Simulation summary

Crystal; Symmetry; Case; Method; Remark; Result; experiment
MnAuNiIn; P-43m; -; DFT-LDA; doubtful: it includes the strain energy of another functional's geometry; formation energy 0.09 eV per atom; -
ordered AlTa0.5Nb0.5O4; Cm; +3.6% biaxial strain in the (001) plane; DFT (PBEsol); -; CBM effective mass 1.72 m_e; -
ordered Cd0.2Mg0.8S; R3m; -; SevenNet-0 (machine-learned potential); -; B_0 53 GPa; -
GeSc2Se2Te2; Imm2; -; DFT (r2SCAN); -; average volume per atom 26.6 Å^3/atom; -
ordered Sn0.25Si1.25Ge0.5C; P3m1; -; PET-OMat-S (machine-learned potential); -; elastic modulus C44 56.33 GPa; -
Co6PtNi; P-6m2; -; DFT (r2SCAN); doubtful: it includes the strain energy of another functional's geometry; formation energy -0.06 eV per atom; -
Ag5Pb2O6; P-31m; -3.6% uniaxial strain along [0001]; PET-OMat-S (machine-learned potential); -; "strain energy 7.336 meV/atom; σ (uniaxial, tension positive) -3.981 GPa"; -
ordered Ge0.9Si0.1; R3m; -1.5% biaxial strain in the (0001) plane, other dimensions held; DFT (r2SCAN); -; calculated E_gap 0.56 eV; -
CoSbS; P213; -; PW91; without LO-TO splitting; ω_max(Γ) 337 1/cm; -
BaSnPCl; R3m; -; revTPSS; doubtful: it includes the strain energy of another functional's geometry; formation energy -1.17 eV per atom; -
Pt2Ge; P6_3/mmc; -; SCAN; -; average volume per atom 15.4 Å^3/atom; -
ordered InP0.5As0.5; P-4m2; -; PBE0@PBE; -; calculated E_gap 1.41 eV; -
PbSrGe2O6; P4/mmm; -; DFT (r2SCAN); -; wavenumber of the lowest-lying optical phonon at the Brillouin zone centre (negative if imaginary) 59.78 1/cm; -
Co3Ni2Si10; C2/m; -1% uniaxial strain along [100]; DFT (r2SCAN); -; "largest Co–ligand distance in the first coordination shell 2.319 angstrom; ⟨ε_⊥⟩ 0.275 %"; -
NiAs-type iron monosulfide; P6_3/mmc; on the lattice of FeSe; SCAN; -; "mean density of states in a window of roughly ±0.2 eV centred on E_F 1.146 states/eV per atom; ⟨v_F⟩ 2.228 10⁵ m/s; spin polarization near E_F -41.32 %; largest single-site spin moment (m_max) 3.274 μ_B"; unstrained FeS (NiAs type, P63/mmc): ordered moment = 4 μB (for Fe)
TaMo3N4; C2/m; -; PET-OMAD-S (machine-learned potential); -; B_0 334 GPa; -
ZrSn2GeO8; Cmm2; -; DFT (PBE); -; CBM effective mass 0.28 m_e; -
CuGaSiO4; Cc; +3% biaxial strain in the (001) plane, other dimensions held; DFT (PBE); -; wavenumber of the lowest-lying optical phonon at the Brillouin zone centre (negative if imaginary) 89.37 1/cm; -
KYZn2Sb2; Pmm2; at 3 GPa; DFT-LDA; doubtful; mean density of states in a window of roughly ±0.2 eV centred on E_F 0.384 states/eV per atom; -
Ge2CO6; C2; +0.8% biaxial strain in the (001) plane; SevenNet-l3i5+D3(BJ) (machine-learned potential); -; average volume per atom 11.5 Å^3/atom; -
HfTa2MoC4; R3m; -1.5% uniaxial strain along [1-100]; MACE-MPA-0 (machine-learned potential); -; "strain energy 3.794 meV/atom; σ (uniaxial, tension positive) -7.220 GPa"; -
SrPbZr2O6; I-42m; -; DFT (PBE); -; calculated E_gap 3.38 eV; -
TaVN2; P4/mmm; -; DFT (PBE); -; "mean density of states in a window of roughly ±0.2 eV centred on E_F 0.769 states/eV per atom; ⟨v_F⟩ 4.662 10⁵ m/s"; -
LaCuZn; Imm2; -; PET-OMat-S (machine-learned potential); -; average volume per atom 21.3 Å^3/atom; -
YTaSe2Te2; P-6m2; -; PBE+D3(BJ); -; average volume per atom 26.2 Å^3/atom; -
Na2Hg2CS; P-6m2; -; MACE-MPA-0 (machine-learned potential); "doubtful: it relaxed to a cell whose proportions differ from the given one's by over 8%; without LO-TO splitting"; ω_max(Γ) 213 1/cm; -
antifluorite dimagnesium germanide; Fm-3m; -; DFT (PBEsol); -; "G_H 43.36 GPa; isotropic Young's modulus in the Voigt–Reuss–Hill (VRH) scheme 102.2 GPa; elastic modulus C11 112.3 GPa; elastic modulus C12 23.24 GPa; elastic modulus C44 42.58 GPa; polycrystalline Poisson's ratio ν (Hill average) 0.178"; shear modulus = 46.8 GPa (Voigt average from measured stiffnesses), C11 = 117.9 GPa (sound velocities), C12 = 23 GPa (single crystal, 298 K, adiabatic), C44 = 46.5 GPa (sound velocities)
L12 TiCo3; Pm-3m; at 16 GPa; DFT (PBE); -; "mean density of states in a window of roughly ±0.2 eV centred on E_F 1.156 states/eV per atom; ⟨v_F⟩ 2.599 10⁵ m/s"; -
KScRu2O6; P4/mmm; -; MACE-MPA-0 (machine-learned potential); without LO-TO splitting; ω_max(Γ) 776 1/cm; -
BaGeO3; Amm2; -; MACE-MPA-0 (machine-learned potential); -; "G_H 34.23 GPa; isotropic Young's modulus in the Voigt–Reuss–Hill (VRH) scheme 87.32 GPa; polycrystalline Poisson's ratio ν (Hill average) 0.276; longitudinal wave speed c_L in a polycrystal 4.376 km/s; transverse sound velocity v_t of the polycrystalline aggregate 2.435 km/s; θ_D from the mean sound velocity 328.5 K"; -
Y2Sc5N7; R-3m; -2.25% biaxial strain in the (0001) plane, other dimensions held; DFT (r2SCAN); -; calculated E_gap 0.25 eV; -
NbAg; P-6m2; -; DFT (PBE); -; "mean density of states in a window of roughly ±0.2 eV centred on E_F 0.806 states/eV per atom; ⟨v_F⟩ 5.497 10⁵ m/s"; -